tetragonal LiMgPt6 (space group P4/mmm); PET-OMAD-S (machine-learned potential) (remark: without LO-TO splitting); highest phonon wavenumber at q = 0 (without LO–TO splitting) 360 cm-1
Bi2SSeTe (space group R3m); PET-OMAD-S+D3(BJ) (machine-learned potential) (remark: without LO-TO splitting); highest phonon wavenumber at q = 0 (without LO–TO splitting) 226 cm-1
Sr2ZrGeO6 (space group Pmm2); PBE+D3(BJ); enthalpy of formation -2.8 eV/atom
tetragonal Al (space group I4/mmm); DFT (PBE); N(E) within ~0.4 eV of EF 0.392 states/eV per atom
monoclinic O4SiTi (space group P2), ε_biax = -1.5% in the (001) plane; HSE06 hybrid DFT; computed band-gap energy 5.8 eV
NbGeO4 (space group P2/c); MACE-MPA-0 (machine-learned potential) (remark: without LO-TO splitting); highest phonon wavenumber at q = 0 (without LO–TO splitting) 579 cm-1
cubic HfO6Pb2Ti (space group Fm-3m), ε_biax = +2.25% in the (001) plane; r2SCAN meta-GGA; strain energy Es 14.14 meV per atom; average of the two in-plane principal stresses (tension taken as positive) 7.641 GPa
tetragonal FeSb2 (space group I4/mcm); MACE-MPA-0 (machine-learned potential); atomic volume 20 Å³/atom; vs lab value: FeSb2 (Pnnm): volume = 20.32 Å³/atom (diffraction)
tetragonal EuH2 (space group P42/mnm); r2SCAN meta-GGA (remark: doubtful: it includes the strain energy of another functional's geometry); enthalpy of formation -0.5 eV/atom
trigonal Cd2MgSe3 (space group P3m1), [1-100] axis strained uniaxially by +4.5%; DFT (PBEsol); hole effective mass (harmonic mean over directions) 0.221 m_0; strain energy Es 7.604 meV per atom; uniaxial stress σ (positive in tension) 2.104 GPa
cubic AgNi2Sn (space group Fm-3m), [111] axis strained uniaxially by +1.5%; DFT (PBEsol); cell length a 6.101 Å; density ρ 10.06 g/cm³; ⟨dNN⟩ 2.629 Å; min. Sn–1NN distance 2.627 Å; first-shell Sn bond distance (max.) 2.687 Å; mean transverse strain ε_trans -0.424 %
Cr3Si-type SiTa3; DFT (PBE); N(E) within ~0.2 eV of EF 1.079 states/eV per atom
beta-O8P2Pb3 (space group R-3m), ε_biax = +1% in the (11-20) plane; rev-vdW-DF2; lattice strain perpendicular to the (11-20) planes -1.111 %
m-HfO2; WC; computed direct band gap 4.121 eV; vs lab value: smallest direct gap = 5.61 eV (monoclinic, powder, 300 K, diffuse reflectance)
monoclinic Ge2MnNb (space group P21); DFT (PBEsol); enthalpy of formation -0.2 eV/atom
orthorhombic GeHgSe2 (space group Pmn21), ε_biax = +2.4% in the (001) plane; SCAN (remark: doubtful: it relaxed to a cell whose proportions differ from the given one's by over 8%); strain energy Es 3.870 meV per atom; average of the two in-plane principal stresses (tension taken as positive) 1.194 GPa